Computed values

At the MACE-MPA-0 (machine-learned potential) level, Nb₂CoTa₅ (space group Imm2) shows a K0 of 205 GPa.
At the SevenNet-0 (machine-learned potential) level, Ba₂SrZr₂SnO₉ (space group P3̄m1) shows a K0 of 149 GPa.
According to PET-OMat-S (machine-learned potential), ordered Hf₀.₅Zr₀.₅Fe₂ (space group F4̄3m) (in the HfFe₄Pd lattice) has a K0 of 105 GPa.
According to PBEsol, CdGaAsSe (space group R3m) has a K0 of 59 GPa.
According to PET-MAD-S 1.6 (machine-learned potential), Pb3Ge12Si (space group R3m) has a K0 of 54 GPa.
According to PBEsol, HfNF (space group R-3m) has a K0 of 191 GPa.
At the HSE06 level, CuTi2Sb3 (space group P-4m2) shows a K0 of 104 GPa.
At the PBEsol level, NbRu₂Fe (space group P4/mmm) shows a K0 of 244 GPa.
As measured, NbS2 (phase not stated) has a bulk modulus of 57 GPa. At the GFN1-xTB (tight binding) level, NbS₂ (niobium disulphide) (space group Pa3̄) (remark: doubtful: this method may have relaxed the cell to another structure than the given one) shows a K0 of 76 GPa.
According to PBEsol, ZnAlGaSe₂Te₂ (space group C2) has a K0 of 38 GPa.
At the PET-OMat-S (machine-learned potential) level, Ca6Mg2N (space group Fm-3m) shows a K0 of 26 GPa.
According to PET-OMat-S (machine-learned potential), MgDy₂S₃ (space group P3̄m1) has a K0 of 83 GPa.
At the PET-OMAD-S (machine-learned potential) level, Ti3Ga3Al2 (space group Pmmm) shows a K0 of 104 GPa.
According to PET-MAD-S 1.6 (machine-learned potential), In₄B₃P₇ (space group Imm2) has a K0 of 94 GPa.
At the PET-MAD-S 1.6 (machine-learned potential) level, CdSc₄Sb₄Se (space group R3m) shows a K0 of 47 GPa.
According to PET-OMat-S+D3(BJ) (machine-learned potential), Mg2Hg3Te5 (space group I-4m2) has a K0 of 38 GPa.
According to PBEsol, CrZn (space group P4/nmm) has a K0 of 162 GPa.
According to PBEsol, LiAg3 (space group Pm-3m) (on the lattice of PtAg3) has a K0 of 81 GPa.
At the PBEsol level, Cu₂Cr₃TaS₈ (space group R3̄m) (remark: not the ground state) shows a K0 of 94 GPa.
According to HSE06, NaAuI6 (space group P-1) has a K0 of 5 GPa.
Experiment gives TaB (Cmcm) a bulk modulus of 302 GPa (compression measurement). According to PET-MAD-S 1.6 (machine-learned potential), TaB (tantalum monoboride) (space group Pnma) has a K0 of 247 GPa.
At the SevenNet-0 (machine-learned potential) level, ordered AgAl₀.₅Ga₀.₅O₂ (space group P2/m) shows a K0 of 138 GPa.
At the MACE-MPA-0 (machine-learned potential) level, Hf₃Sc₂In₃ (space group Immm) shows a K0 of 91 GPa.
Experiment gives MnS (Fm-3m) a bulk modulus of 72 GPa. At the HSE06 level, MnS (manganese monosulfide) (space group Fm3̄m) (remark: not the ground state) shows a K0 of 86 GPa.